DFT results

compound  symmetry  system  method  remark  result  experimental value
RbLu2F7  Pmmn  gap: HSE06, wavelength: 589, thickness: 500  r2SCAN+rVV10 with independent particles and HSE06's gap, at long wavelengths  -  n(0) (IPA) 1.59; long-wavelength birefringence in the independent-particle approximation 0.029  -
trigonal lanthanum cobalt iodide La₂Co₃I  P3̄m1, trigonal  -  r2SCAN  -  formation energy from the elements -0.51 eV per atom  -
rhombohedral thallium samarium sulfide TlSmS₂  R3̄m, rhombohedral  -  PBE  -  mass per unit volume 6.27 g/cm3; ΔE vs. competing phases -47 meV per atom  -
CrVO4  Pna21  -  r2SCAN+U  -  maximum local magnetic moment 2.33 μB; volume magnetization μ_0M 0.60 T; energy gain of the FM state over the most stable alternative spin configuration 8.7 meV per magnetic atom  CrVO4 (CrVO4 type, Cmcm): ordered moment 2.1 μB (for Cr, neutron diffraction)
NaTlMg2F6  P4/mmm  -  HSE06  -  calculated direct gap E_g^dir 5.65 eV  -
In2Te3  Imm2  -  HSE06  -  calculated direct gap E_g^dir 0.97 eV  In2Te3 (F-43m): smallest direct gap 1.14 eV (298 K)
K2Au3Tl  Pmma  -  PBE  -  formation energy from the elements -0.29 eV per atom  -
triclinic Al6 Cr1 Ge1 H3 O14  P1, triclinic  -  r2SCAN+U  -  bulk elastic modulus 220 GPa  -
KScS2  R-3m  -  HSE06  -  V/N 23.0 Å3/atom  volume 22.76 Å³/atom (292 K, diffraction)
orthorhombic calcium hafnium oxide CaHfO₃  Imma, orthorhombic  -  r2SCAN  -  net magnetic moment μ 0.00 μB per atom  -
tetragonal neodymium copper germanide NdCu₂Ge₂  I4/mmm, tetragonal  -  r2SCAN  4f moments left out  net magnetic moment μ 0.00 μB per atom  -
MgBe2O3  Imm2  -  HSE06  -  net magnetic moment μ 0.00 μB per atom  -
monoclinic potassium iron fluoride K₃FeF₅  C2/c, monoclinic  -  r2SCAN+U  the magnetic order is undecided  maximum local magnetic moment 3.43 μB; volume magnetization μ_0M 0.33 T; energy gain of the FM state over the most stable alternative spin configuration 0.0 meV per magnetic atom  -
hexagonal scandium manganese germanide ScMn₆Ge₆  P6/mmm, hexagonal  -  r2SCAN  -  formation energy from the elements -0.29 eV per atom  -
Cs2ZnSiS4  C2  -  HSE06  -  calculated direct gap E_g^dir 4.43 eV; mass per unit volume 3.20 g/cm3; ΔE vs. competing phases -9 meV per atom  -
cubic CdTe  -  -  r2SCAN with spin-orbit coupling  -  r²SCAN valence-band split-off gap Δ_so 0.834 eV; r2SCAN spin splitting at the valence band maximum 0.000 meV; conduction-band-edge spin splitting calculated with r²SCAN 0.000 meV; α_R (CBM, r2SCAN) 0.00 eV Å; valley splitting Δ_v of the valence band edge at the r²SCAN level 0.000 meV  -